crystal & symmetry & system & method & remark & result & experiment \\
\hline
RhSbTe & P2_13 & - & perturbation theory (r²SCAN) & - & electronic permittivity, as AMSET was given it 23.2 & - \\
SnHgCu2Se3S & Cm & - & r²SCAN+rVV10 & - & calculated band gap 0.00 eV & - \\
Mn2Sr2O5 & Pbam & start: r²SCAN & spin-polarised G₀W₀@r²SCAN (with PBEsol+U's spin-orbit coupling added) & - & band gap by G0W0 from r2SCAN with spin-orbit coupling 2.71 eV; splitting of the conduction edge between the spins by G0W0 from r2SCAN with spin-orbit coupling 0.00 eV; margin from the conduction edge up to the lowest empty d level by G0W0 from r2SCAN with spin-orbit coupling 0.00 eV & - \\
LaZn2Al2 & I4/mmm & compare: elements & LDA & - & volume in LDA 18.71 Å³ per atom; formation energy in LDA -0.469 eV per atom & volume = 20.29 Å³/atom (diffraction) \\
ZnGaON & Pmc21 & - & an optimally tuned hybrid (PBE-based, with a spin-orbit correction) & - & calculated excess of the least direct gap over the band gap, by the optimally tuned hybrid 0.03 eV & - \\
SnIrCa & Pnma & - & r²SCAN+rVV10 & - & density 9.05 g/cm³; energy above competing phases -3 meV/atom; cohesive energy 5.06 eV/atom; states at Fermi level 0.51 per eV per atom & - \\
Rh2La4Br3 & R-3m & temperature: 300 & Boltzmann equation in r²SCAN+D4 & without scattering by electrons; metallic, and in good metals electrons carry most of the heat; the lattice part leaves out scattering by electrons, so may be too high & mean lattice thermal conductivity at 300 K by the Boltzmann equation in r2SCAN 1.65 W/(m K) & - \\
ZnZrN2 & Pna21 & (110) surface & r²SCAN & - & ionization energy 4.65 eV & - \\
D024 Pd3Hf & P6_3/mmc & - & r²SCAN & - & density 13.13 g/cm³; energy above competing phases -121 meV/atom; cohesive energy 5.57 eV/atom; states at Fermi level 0.15 per eV per atom & - \\
Pt5Co24 & I-43m & - & GGA-PBEsol & - & mean spin polarisation of a current that phonons alone scatter 98 %; largest spin polarisation along any direction of a current that phonons alone scatter 98 %; size of the mean spin polarisation of a current that phonons alone scatter 98 %; phonon-limited resistivity at 300 K along the best direction 11.39 μΩ cm & - \\
Bi2BaO4 & C2/m & - & Meep, on r²SCAN+rVV10 with the gap of HSE06 & - & wire-grid extinction ratio at 365 nm 0.2 dB; wire-grid transmittance at 365 nm 96 % & - \\
FeMnY2O6 & P2_1/c & - & r²SCAN+U & without scattering by spins & lattice thermal conductivity along a at 300 K by the Boltzmann equation in r2SCAN+U 4.30 W/(m K); lattice thermal conductivity along b at 300 K by the Boltzmann equation in r2SCAN+U 3.56 W/(m K); lattice thermal conductivity along c at 300 K by the Boltzmann equation in r2SCAN+U 5.18 W/(m K); lattice thermal conductivity in its best direction at 300 K by the Boltzmann equation in r2SCAN+U 5.29 W/(m K); mean lattice thermal conductivity with one isotope of each element at 300 K by the Boltzmann equation in r2SCAN+U 4.35 W/(m K) & - \\
Rb3YB2O6 & P-3m1 & - & r²SCAN+rVV10 & - & calculated band gap 3.34 eV & - \\
As2Te2Se & R-3m & - & HSE & - & calculated least direct gap 0.92 eV; calculated band gap with spin-orbit coupling 0.64 eV & As2Te2Se (amorphous): optical gap = 1.2 eV (absorption gap extrapolated to 0 K) \\
Rh6HoGe4 & P-6m2 & (20-21) facet & r²SCAN & - & surface energy 1.69 J/m2 & - \\
BiSbTe3 & R3m & - & strained cells' stresses (r²SCAN+rVV10) & - & longitudinal modulus, as AMSET was given it 56 GPa & - \\